Calculated properties

- (110)-oriented PtAgCuZn surface (space group Pmm2), film 11.2 angstroms in thickness: r2SCAN+D3(BJ)-ATM+SOC (remark: doubtful: the k-mesh, or the interpolation on it, may be too coarse) work function 4.9 eV
- CdGeBr2Cl4, 2D sheet: optB88-vdW ionization energy 7.4 eV
- Li4Al3GaC4 (space group P-43m): PBEsol birefringence (extraordinary less ordinary index) 0.000
- Li2ZrTeO6 (space group R3), neutral vacancy on the zirconium sublattice (V_Zr), supercell of 40 atoms: PBEsol mean outward shift of the defect site's first shell of neighbours 0.140 Å, largest shift of a host atom 0.965 Å
- (010)-oriented Al2GeSiO7 surface (space group Cm), film 11.8 angstroms in thickness: LDA (remark: doubtful: it includes the strain energy of another functional's geometry) surface energy 2.0 J/m²
- Ag3NbTeS3 (space group R3m): PET-OMAD-S (machine-learned potential) bulk modulus 27 GPa
- Zr2CoNi3Si4 (space group C222): PBEsol magnetic moment 0.1 μB per atom
- (100)-oriented SiO2 surface (space group I4_1/amd), film 7.0 angstroms in thickness: PBE electron affinity 2.7 eV; vs experimental value: SiO2 (amorphous): electron affinity = 0.9 eV (298 K)
- (010)-oriented ordered CdS0.25Se0.75 surface (space group Cm), film 6.4 angstroms in thickness: PBEsol surface energy 0.3 J/m²
- ordered Sn0.25Ge0.625Si0.125 (space group P3m1): r2SCAN lattice constant a 4.151 Å, lattice constant c 13.63 Å
- V3MoCo4Si4 (space group P-43m), gallium replacing silicon (Ga_Si) (site 2 of 2), 12.5% Ga-doped: PBE (remark: doubtful) density of states within about 0.4 eV of the Fermi level 0.246 states/eV per atom
- ordered Mg0.5Zn0.5O (space group P3m1), aluminum replacing zinc (Al_Zn), 1/9 substitution: PBEsol (remark: doubtful) substitution energy -2.6 eV
- (110)-oriented rock-salt ZnO surface (space group Fm-3m), film 9.1 angstroms in thickness: rigid-ion Morse (force field) surface energy 1.9 J/m²
- (110)-oriented AgCoAl surface (space group I4mm), film 8.2 angstroms in thickness: PBE density of states within about 0.2 eV of the Fermi level 0.835 states/eV per atom
- TlGa3Al4 (space group R-3m): MACE-MPA-0 (machine-learned potential) bulk modulus 48 GPa
- (010)-oriented PtNiGe2 surface (space group P2_1/m), film 7.3 angstroms in thickness: PBE density of states within about 0.2 eV of the Fermi level 0.524 states/eV per atom
- HfTa2NbO8 (space group Imm2): PBE density of states within about 0.4 eV of the Fermi level 0.373 states/eV per atom
- (001)-oriented Fe2Si surface (space group I4/mmm), film 4.4 angstroms in thickness: WC work function 4.6 eV
- rock-salt YSb (space group Fm-3m): PBEsol lattice constant a 6.120 Å; vs experimental value: a = 6.165 Å (single crystal, 293 K, single-crystal X-ray diffraction)
- NbWS2Se2 (space group Pmm2): PBE+D3(BJ) formation energy -0.9 eV per atom
- Bi2Sb4Se6Te3 (space group C2/m): r2SCAN electron effective mass 0.13 electron masses
- Ga4As3N (space group P-43m), neutral Ga vacancy, 32-atom cell, from the pure elements: PET-OMAD-S (machine-learned potential) formation energy 2.3 eV
- (110)-oriented full-Heusler MnCo2Si surface, film 5.9 angstroms in thickness: r2SCAN+rVV10 (remark: doubtful: it includes the strain energy of another functional's geometry) surface energy 2.8 J/m²
- W3GeSi5 (space group Fmm2): PBE lattice constant a 4.597 Å, lattice constant b 13.79 Å, lattice constant c 7.934 Å, density 10.10 g/cm³, mean distance to the nearest neighbour 2.611 Å, shortest distance between two atoms 2.595 Å
- Ga2Al3As4Sb (space group R3m): PBEsol lattice constant a 4.080 Å, lattice constant c 50.06 Å, density 4.430 g/cm³, mean distance to the nearest neighbour 2.473 Å, shortest distance between two atoms 2.453 Å
- alpha-GeSe (space group Pnma), 2D sheet, 3-layer-thick film: rev-vdW-DF2 mean distance to the nearest neighbour 2.565 Å, height between the outermost atoms 13.68 Å, mean spacing of the layers 5.542 Å
- ordered Mg0.75Cd0.25, (10-11)-oriented film, ≈7 Å thick, Cd → Hg substitution at the outermost Cd sites: PBEsol (remark: doubtful: the k-mesh, or the interpolation on it, may be too coarse) density of states within about 0.2 eV of the Fermi level 0.409 states/eV per atom
- Mg2SnSiN4 (space group C2), aluminum replacing silicon (Al_Si), 1/4 substitution: MACE-MPA-0+D3(BJ) (machine-learned potential) substitution energy 1.4 eV
- (100)-oriented β-CsCrCl3 surface, film 6.2 angstroms in thickness: PBEsol (remark: not the ground state) surface energy 0.1 J/m²
- 3R-MoSSe (space group R3m), 2D sheet, 2-layer-thick film: LDA+SOC (remark: doubtful) electron affinity 3.9 eV
- PtPdTe2S2 (space group Pm), neutral sulfur-on-tellurium antisite defect (S_Te) (9-fold site), supercell of 24 atoms: PW91 density of states within about 0.4 eV of the Fermi level 0.341 states/eV per atom
- (11-20)-oriented ZnSnN2 surface (space group R3m), film 10.2 angstroms in thickness: PBEsol (remark: doubtful: it includes the strain energy of another functional's geometry) surface energy 1.4 J/m²